| crystal | space group | case | observed | functional | remark | volume [Å^3/atom] |
|---|---|---|---|---|---|---|
| KB3S5 | P1, #1 | - | - | r²SCAN | - | 20.9 |
| ordered AlP0.75As0.25 | P-4m2, #115 | +1% isotropic strain within the (001) plane | - | HSE | - | 21.2 |
| CsRbLi2Mg2O4 | Cm, #8 | - | - | MACE-MPA-0+D3(BJ) (machine-learned potential) | - | 14.7 |
| CaAg2Te2 | P-3m1, #164 | - | - | r²SCANh | - | 27.6 |
| LaYPd2Ga2 | P-3m1, #164 | - | - | r²SCAN | - | 21.4 |
| Mg2PbSiSb4 | I-4 | - | - | HISS | - | 32.6 |
| PS2 | C2, #5 | - | - | DFT-LDA | doubtful: it relaxed to a cell whose proportions differ from the given one's by over 8% | 19.7 |
| BeCdO2 | I-42d, #122 | - | - | r²SCAN+D3(BJ)-ATM | - | 10.3 |
| Sr2CaO3 | P-3m1, #164 | - | - | PET-OMat-S (machine-learned potential) | - | 16.4 |
| AlB2P3 | P3m1, #156 | - | - | r²SCAN | - | 14.4 |
| GeMoCSn | P-4m2, #115 | - | - | r²SCAN+rVV10 | - | 18.8 |
| Sc2SnSb | R-3m, #166 | - | - | OFR2 | - | 24.8 |
| ordered Ba0.5Sr0.5Au2 | Immm, #71 | - | - | BEEF-vdW | - | 28.5 |
| TaRhFe | P63/mmc, #194 | - | - | PET-OMat-S (machine-learned potential) | - | 14.0 |
| Hf2NbAu | P4/mmm, #123 | - | - | GGA-PBEsol | - | 19.0 |
| Cd2HgZnS4 | R3m, #160 | ε_[1-100] = +1%, uniaxial | - | GGA-PBEsol | - | 23.5 |
| KErTe2 | R-3m | - | volume = 34.06 Å³/atom (diffraction) | HSE | - | 35.4 |
| Al3NP2 | P3m1, #156 | -1% isotropic strain within the (0001) plane | - | GGA-PBEsol | - | 16.6 |
| RbMgInF4 | I4mm, #107 | - | - | GGA-PBEsol | - | 16.3 |
| dinickel boride | I4/mcm, #140 | P = 8 GPa | Ni2B (I4/mcm) at ambient pressure: volume = 8.82 Å³/atom (diffraction) | r²SCAN | - | 8.3 |
| ordered InAs0.75Sb0.25 | Pmm2, #25 | - | - | GGA-PBEsol | - | 29.7 |
| MgHg2ZnS4 | I-42m | - | - | r²SCAN+rVV10+SOC | - | 23.0 |
| trigonal barium silicide | - | +1.5% isotropic strain within the (0001) plane | unstrained BaSi2 (P-3m1): volume = 25.20 Å³/atom (diffraction) | rMS-RPBEl | - | 26.3 |
| LiAlH2 | Cmcm, #63 | - | - | WC | - | 12.9 |
| Ba4O3 | P-43m, #215 | - | - | MACE-MPA-0 (machine-learned potential) | - | 32.8 |
| Cu2PbSTeSe | P21, #4 | - | - | DFT-LDA | - | 23.7 |
| CaMgSn | P4/nmm | - | CaMgSn (Pnma): volume = 26.68 Å³/atom (diffraction) | GGA-PBEsol | - | 26.8 |
| TiV2Mo | Fm-3m, #225 | - | - | r²SCAN | - | 14.6 |
| FePtPdNi5 | P4/mmm, #123 | - | - | EAM (force field) | - | 11.8 |
| YSc2In3Te6 | C2/m, #12 | - | - | r²SCAN | - | 31.9 |
| BaCu2Al | R-3m, #166 | ε_[0001] = +1.5%, uniaxial | - | GGA-PBEsol | - | 22.5 |
| SnGeSTe | Pm, #6 | +1% isotropic strain within the (100) plane | - | rev-vdW-DF2 | - | 29.3 |